Simulation summary

TiHf2Ge6 in C222
functional: SevenNet-0 (machine-learned potential)
bulk modulus: 102 GPa

LaAu2Pt3 in Cmmm
functional: PBEsol
bulk modulus: 168 GPa

CuCdAlS3 in Cm
functional: MACE-MPA-0 (machine-learned potential)
bulk modulus: 63 GPa

Al4N2PSb in Cm
functional: SevenNet-l3i5 (machine-learned potential)
bulk modulus: 90 GPa

Cu3AsSe4 in P-43m
functional: PBEsol
bulk modulus: 73 GPa

Mg2In2BrCl5 in I4/mmm
functional: PBEsol
bulk modulus: 36 GPa

Ta2MoCN2 in Pm
functional: MACE-MPA-0 (machine-learned potential)
remark: doubtful: it relaxed to a cell whose proportions differ from the given one's by over 8%
bulk modulus: 262 GPa

YTaO4 in Cmc2_1
functional: PBEsol
bulk modulus: 108 GPa

Ir2Zn3 in P-3m1
functional: PET-OMat-S (machine-learned potential)
bulk modulus: 139 GPa

Mg3ZnSn2O8 in R-3m
functional: rigid-ion Morse (force field)
bulk modulus: 151 GPa

ScAl2N3 in I-4m2
functional: SevenNet-0 (machine-learned potential)
bulk modulus: 186 GPa

Ti2WZn in Fm-3m
functional: PET-OMat-S (machine-learned potential)
bulk modulus: 142 GPa

Ti3V3C4Si2 in P3m1
functional: PET-OMAD-S (machine-learned potential)
bulk modulus: 201 GPa

CuPt3Cd8 in Pm-3m
functional: PET-OMAD-S (machine-learned potential)
bulk modulus: 88 GPa

BeCd3SeTe3 in P3m1
functional: PBEsol
bulk modulus: 46 GPa

Co2NiPt2Cu in I4/mmm
functional: PET-OMat-S (machine-learned potential)
bulk modulus: 176 GPa

TaTiW3 in I4mm
functional: PBEsol
bulk modulus: 242 GPa

NiRhAl2 in P3m1
functional: HSE06
bulk modulus: 142 GPa

LaMo5 in P4/mmm
functional: HSE06
bulk modulus: 155 GPa

SrGeBr in R-3m
functional: PBEsol
bulk modulus: 25 GPa

Zr2VCN2 in Cm
functional: PBEsol
bulk modulus: 235 GPa

CrSi2 in P4/mmm
functional: PET-OMat-S (machine-learned potential)
remark: not the ground state
bulk modulus: 142 GPa
observed: CrSi2 (P6222): bulk modulus 172 GPa (single crystal)

CsNO3 in R3m
functional: SevenNet-0 (machine-learned potential)
bulk modulus: 16 GPa
observed: CsNO3 (P31): bulk modulus 19.2 GPa

Nb6RhNi in Pm-3
functional: PBEsol
bulk modulus: 209 GPa

Y4Si3Ge5 in C2
functional: PBEsol
bulk modulus: 82 GPa

MgSc3Ir2 in P4/mmm
functional: HSE06
bulk modulus: 90 GPa

RuAl2 in Pnma
functional: PET-OMAD-S (machine-learned potential)
bulk modulus: 165 GPa

Nb3Co in Pm-3n
functional: PBEsol
bulk modulus: 207 GPa

Pb6SnSe7 in R-3m
functional: PBEsol
bulk modulus: 54 GPa

MoCoP in P-62m
functional: PBEsol
bulk modulus: 280 GPa

CaRh2O6 in P-31m
functional: PBEsol
bulk modulus: 101 GPa

Hg6Se4TeS in Cm
functional: r²SCAN
bulk modulus: 48 GPa